Computed values

formula, symmetry, system, method, remark, result, lab value
Bi6SSe2Te6, -, freestanding sheet, PBE+D3(BJ), doubtful, electron affinity 4.34 eV, -
trigonal Ag3IBr2, P-3m1, -, RPBE, -, bulk modulus 28 GPa, -
rhombohedral SrMgSe2, R-3m, -, DFT-PBEsol, -, lattice constant a 4.125 Å; lattice constant c 20.17 Å; density 4.524 g/cm³; mean distance to the nearest neighbour 2.857 Å; shortest distance from Mg to its first shell of neighbours 2.793 Å; longest distance from Mg to its first shell of neighbours 2.793 Å, -
orthorhombic HfSnGe2O8, Cmm2, ε_biax = +1.2% in the (010) plane, DFT (LDA), -, mean electron effective mass 0.25 m_e, -
tetragonal Ba2TaSnO6, P4/mmm, ε_biax = +2.4% in the (001) plane, DFT-PBEsol, -, strain normal to the (001) plane -1.411 %, -
θ-TaN, P-6m2, +1.6% uniaxial strain along [1-100], r2SCAN+SOC, -, computed band gap 0.00 eV, "unstrained TaN (ε, hexagonal, P-62m): band gap 0 eV (a metal, no gap)"
orthorhombic GaAlBN3, C2221, -, DFT-PBE, doubtful, hole mass (harmonic mean over directions) 0.977 m_e, -
Ho3NiGe2, Pnma, -, DFT-PBE, -, lattice constant a 11.31 Å; lattice constant b 4.147 Å; lattice constant c 11.23 Å, "a = 11.299, b = 4.153, c = 11.147 Å (polycrystal, 298 K, powder X-ray diffraction, on the paper's own axes)"